Measurements on Si3N4 (P63/m) find a static permittivity of 7.9 (β, ceramic, 298 K). At the DFT-PBEsol level, β-silicon nitride (initial structure: P63) shows an ε(0) of 8.2.

According to PET-MAD-S 1.6 (machine-learned potential), cubic AgCu<sub>2</sub>Sb (F-43m) (at p = 6 GPa) has a frequency of the lowest Γ-point optical mode (negative values denote imaginary frequencies) of 71.85 cm^-1.

Measurements on CsCuCl3 (hexagonal, P6122) find an optical gap of 2.2 eV (film, 298 K, direct, UV-Vis Tauc plot). According to BLYP+D3, orthorhombic cesium trichlorocuprate(II) (C222<sub>1</sub>) (biaxially strained by -1% in the (001) plane) has a calculated E<sub>gap</sub> of 0.22 eV.

At the DFT-PBEsol level, monoclinic Na<sub>2</sub>BiSbTe<sub>4</sub> (C2/m) shows an average volume per atom of 31.5 Å³ per atom.

According to DFT (r2SCAN), rhombohedral ScAl<sub>3</sub>O<sub>6</sub> (R3) has an average volume per atom of 9.2 Å³ per atom.

According to DFT-PBE, a 2D sheet of ScGe<sub>2</sub>SbS<sub>5</sub> (remark: doubtful) has an EA of 5.53 eV.

At the DFT-PBE level, trigonal Sn<sub>2</sub>CGe (P3m1) (+2% uniaxial strain parallel to [0001]) shows a mean strain normal to the load axis of -0.463 %.

At the DFT-PBEsol level, orthorhombic magnesium chromate (Cmcm) (-2% uniaxial strain parallel to [001]) shows a m<sub>e</sub>* of 2.75 m₀.

Experimentally, unstrained TiO2 (P42/mnm) has a volume of 10.41 Å³/atom (diffraction). According to rigid-ion Morse (force field), trigonal titania (P3<sub>1</sub>21) (+1% uniaxial strain parallel to [11-20]) has an average volume per atom of 19.2 Å³ per atom.

At the DFT-PBE level, tetragonal Ba<sub>4</sub>PbZr<sub>5</sub>O<sub>15</sub> (P4/mmm) shows an average volume per atom of 15.0 Å³ per atom.

At the MACE-MPA-0 (machine-learned potential) level, trigonal Al<sub>3</sub>As<sub>2</sub>Sb (P3m1) (lattice parameters set to Ga<sub>3</sub>As<sub>2</sub>Sb values) shows an arithmetic mean of the Voigt and Reuss shear moduli of 28.45 GPa, a Hill-averaged Young's modulus of 73.62 GPa, an elastic stiffness c11 of 101.8 GPa, an elastic stiffness c12 of 38.20 GPa, an elastic stiffness c13 of 35.25 GPa and an elastic stiffness c33 of 114.7 GPa.

At the PBE+D3 level, rhombohedral antimony triiodide (biaxially strained by +1% in the (0001) plane) shows a strain energy E<sub>s</sub> of 0.874 meV atom⁻¹ and a mean in-plane stress (negative in compression) of 0.336 GPa.

At the DFT-PBEsol level, tetragonal Fe<sub>2</sub>Sb (P4/nmm) shows an average volume per atom of 15.1 Å³ per atom.

At the DFT-PBEsol level, BaPbTi2O6 (P4/mmm) (-2.25% biaxial strain in the (001) plane, other dimensions held) shows a strain energy E<sub>s</sub> of 18.85 meV atom⁻¹ and a mean in-plane stress (negative in compression) of -11.32 GPa.

According to DFT (LDA), monoclinic MnBiS<sub>3</sub> (C2/m) (remark: doubtful) has a directionally averaged hole effective mass (harmonic mean) of 0.855 m₀.

At the DFT-PBE level, Ru4Ge3Si (R3) (+2% biaxial strain in the (0001) plane, other dimensions held) (remark: doubtful: the gap is so narrow that the bands may be crossed or inverted) shows a calculated smallest valence-to-conduction band gap at the same k-point of 0.200 eV.

According to MACE-MPA-0 (machine-learned potential), monoclinic In<sub>3</sub>AlGaN<sub>5</sub> (Cm) has an arithmetic mean of the Voigt and Reuss shear moduli of 58.05 GPa and a Hill-averaged Young's modulus of 150.8 GPa.

At the GW (G0W0 from PBE) level, Mg3ZnO4 (Pm-3m) (+1.6% biaxial strain in the (001) plane) shows a calculated smallest valence-to-conduction band gap at the same k-point of 4.912 eV.

According to DFT (r2SCAN), monoclinic In<sub>5</sub>Al<sub>3</sub>N<sub>8</sub> (C2/m) has a directionally averaged hole effective mass (harmonic mean) of 0.695 m₀.

At the DFT (LDA) level, orthorhombic VHfTa<sub>2</sub>Ge<sub>2</sub> (Amm2) (at p = 6 GPa) shows an average volume per atom of 15.7 Å³ per atom.

At the DFT-PBEsol level, WC-type niobium mononitride (+3.6% shear deformation between [1-100] and [11-20]) shows a DOS within ~0.2 eV of E<sub>F</sub> of 0.112 states/eV per atom, a strain energy E<sub>s</sub> of 8.242 meV atom⁻¹ and a shear component of the stress tensor of 6.933 GPa.

At the WC level, rock-salt lanthanum monotelluride (biaxially strained by -0.75% in the (110) plane) shows a DOS within ~0.2 eV of E<sub>F</sub> of 0.662 states/eV per atom, a Fermi-surface average of v<sub>F</sub> of 6.843 10⁵ m/s, a strain energy E<sub>s</sub> of 0.979 meV atom⁻¹ and a mean in-plane stress (negative in compression) of -0.738 GPa.

At the PBE0@PBE level, ZrGeSiN4 (Cm) (remark: doubtful: the step to a band edge, which was taken from another method's bands, may not hold here) shows a calculated smallest valence-to-conduction band gap at the same k-point of 2.143 eV.

At the DFT-PBEsol level, Sn2SSe (R-3m) shows an average volume per atom of 25.0 Å³ per atom.